{"formula": "Mg4CdS4Te", "sg": "R3m, no. 160", "xc": "PBE", "V/N [Å^3/atom]": 25.5}
{"formula": "AlGaPSb", "sg": "P3m1, no. 156", "xc": "PBE", "V/N [Å^3/atom]": 25.4}
{"formula": "NiPdCoSi6", "sg": "P3m1, no. 156", "xc": "PBEsol", "V/N [Å^3/atom]": 13.7}
{"formula": "NiCoTi2Ge2", "sg": "Pmn21, no. 31", "case": "under biaxial strain of +2.4% in the (001) plane", "xc": "PET-OMat-S (machine-learned potential)", "V/N [Å^3/atom]": 14.3}
{"formula": "GeSiO4", "sg": "C2", "xc": "LDA", "V/N [Å^3/atom]": 14.8}
{"formula": "GeSi3C3Sn", "sg": "C2, no. 5", "case": "under biaxial strain of +1.5% in the (001) plane", "xc": "PBEsol", "V/N [Å^3/atom]": 14.1}
{"formula": "H2O (water)", "sg": "P42nm, no. 102", "xc": "PBE+D3(BJ)", "V/N [Å^3/atom]": 6.3, "observed": "H2O (R-3): volume = 8.45 Å³/atom (diffraction)"}
{"formula": "Sn3SiO8", "sg": "P2/m", "xc": "PET-MAD-S 1.6 (machine-learned potential)", "V/N [Å^3/atom]": 11.0}
{"formula": "Ag5VF8", "sg": "C2", "xc": "PBE+U", "V/N [Å^3/atom]": 16.5}
{"formula": "monoclinic lanthanum tantalate", "sg": "P21/c, no. 14", "case": "+0.75% [100] uniaxial strain", "xc": "PBEsol", "V/N [Å^3/atom]": 13.5, "observed": "unstrained LaTaO4 (P21/c): volume = 13.63 Å³/atom (diffraction)"}
{"formula": "Ag2CuAl", "sg": "P-6m2", "case": "at 4 GPa", "xc": "r2SCAN", "V/N [Å^3/atom]": 14.9}
{"formula": "TiYSO6", "sg": "P312, no. 149", "xc": "PBE", "V/N [Å^3/atom]": 11.4}
{"formula": "WMoN2", "sg": "Pmm2", "case": "+0.75% uniaxial strain along [010]", "xc": "SevenNet-l3i5 (machine-learned potential)", "V/N [Å^3/atom]": 10.4}
{"formula": "TaSiGe", "sg": "F222, no. 22", "xc": "PBE", "V/N [Å^3/atom]": 15.6}
{"formula": "TaN (tantalum nitride)", "sg": "P63mc, no. 186", "xc": "PBEsol", "V/N [Å^3/atom]": 12.7, "observed": "TaN (P6/mmm): volume = 11.28 Å³/atom (diffraction)"}
{"formula": "AlCoRuNb", "sg": "P4mm, no. 99", "case": "under biaxial strain of -1.6% in the (001) plane", "xc": "SevenNet-0 (machine-learned potential)", "remark": "doubtful: it relaxed to a cell whose proportions differ from the given one's by over 8%", "V/N [Å^3/atom]": 13.8}